First-principles data

| Crystal | Space group | System | Method | Remark | Highest Γ-point phonon frequency [cm-1] | lab value |
|---|---|---|---|---|---|---|
| A-type Lu$_{2}$O$_{3}$ | - | -0.75% (0001) biaxial strain | PET-OMat-S (machine-learned potential) | without LO-TO splitting | 536 | unstrained Lu2O3 (Ia-3): highest zone-centre phonon = 612 cm⁻¹ (Raman) |
| Ge$_{2}$Au$_{2}$Te$_{5}$ | P$\bar{3}$m1 | - | rev-vdW-DF2 | without LO-TO splitting | 146 | - |
| ordered Hg$_{0.25}$Zn$_{0.75}$Se | Cm | - | Stillinger-Weber (force field) | without LO-TO splitting | 327 | - |
| WVC$_{2}$ | Pmm2 | - | PET-OMat-S (machine-learned potential) | without LO-TO splitting | 643 | - |